First-principles data

With SevenNet-l3i5 (machine-learned potential), we obtain for Nb2Ta2TiN5 [C2/m] (under biaxial strain of -0.5% in the (001) plane) a V/N of 10.6 Å³ per atom.
With DFT-PBEsol, we obtain for SnZn7S4Se4 [Cmmm] a V/N of 17.9 Å³ per atom.
Calculations on delta′-Ti2N [I41/amd] (-1.5% biaxial strain in the (100) plane, other dimensions held) with DFT (LDA) yield a N(E) within ~0.2 eV of EF of 0.436 states/eV per atom.
With MACE-MPA-0 (machine-learned potential), we obtain for tetragonal β-Bi2O3 a V/N of 19.0 Å³ per atom. As measured, it has a volume of 16.88 Å³/atom (diffraction).
With PBE+D3(BJ), we obtain for CuHFCl [R3m] (under biaxial strain of -1% in the (0001) plane) an E_strain of 0.999 meV/atom and an average in-plane normal stress (+ tensile, − compressive) of -0.923 GPa.
Calculations on In2PAs [Cm] with AM05 yield a V/N of 27.4 Å³ per atom.
Calculations on a sheet of PbO (+0.5% uniaxial strain along a shortest lattice vector) with DFT-PBE yield an ionization potential (IP) of 4.52 eV.
With PBE+D3(BJ), we obtain for Cd3ZnTe4 [P-43m] ([110] axis strained uniaxially by -3.6%) a calculated direct band gap of 0.686 eV.